DFT results

PBEsol run on HgGa2S4 in P1 finished: V/N = 21.9 A^3/atom [measured: HgGa2S4 (I-4): volume = 22.21 Å³/atom (diffraction)]
PBE run on LaScO3 in P3m1 finished: E_f = -3.31 eV/atom
PBEsol run on Ti4AlSiC2 in Pm, No. 6 finished: minimum first-shell coordination distance d_min of C = 2.042 Å, longest C bond length in the first coordination shell = 2.090 Å
PBE0@PBE run on gamma-lithium beryllium silicate, -1.5% (001) biaxial strain, out-of-plane dimension fixed finished: calculated minimum direct energy gap = 8.569 eV
LDA run on ordered In0.5Ga0.5P0.75As0.25 in Pmm2, No. 25 finished: electron effective mass = 0.05 mₑ
HSE06@PBE run on anhydrite (CaSO4) in Cmcm, +1% biaxial strain in the (100) plane, other dimensions held finished: calculated minimum direct energy gap = 8.486 eV
PET-OMAD-S (machine-learned potential) run on ordered K0.5Na0.5ZnF3 in Fm-3m, No. 225, under 9 GPa (remark: without LO-TO splitting) finished: highest optical phonon frequency at Γ = 628 cm⁻¹
PBE run on TaSiC2 in P-4m2 finished: Debye temperature from elastic wave velocities = 409.3 K
PBEsol run on ReMoSe2S2 in P3m1, No. 156 finished: calculated band-gap energy = 0.00 eV
PBE+D3(BJ) run on ordered GaTe0.5Se0.25S0.25 in P3m1, No. 156, +2.4% (0001) biaxial strain, out-of-plane dimension fixed finished: calculated band-gap energy = 0.18 eV
PET-OMat-S+D3(BJ) (machine-learned potential) run on SnPtS4 in C2/m, No. 12 (remark: without LO-TO splitting) finished: highest optical phonon frequency at Γ = 350 cm⁻¹
PBEsol run on NbTi3C4 in Pmmm, No. 47 finished: calculated band-gap energy = 0.00 eV
optB86b-vdW run on SnGeRhVTe6, nanosheet finished: magnetic moment = 0.20 μ_B/atom
PBE run on Ba2OTe in R-3m, +0.75% biaxial strain in the (11-20) plane finished: frequency of the lowest Γ-point optical mode (negative values denote imaginary frequencies) = -51.88 cm⁻¹, ⟨ε∞⟩ = 5.997, n∞ (orientational average) = 2.449
PET-OMAD-S (machine-learned potential) run on Ag2Hg in I4/mmm, No. 139 finished: V/N = 18.0 A^3/atom
PBE run on ordered K0.5Li0.5TaO3 in Pmm2, No. 25, uniaxial strain ∥ [010]: +0.8% (remark: doubtful) finished: orientationally averaged effective hole mass (harmonic average) = 1.701 mₑ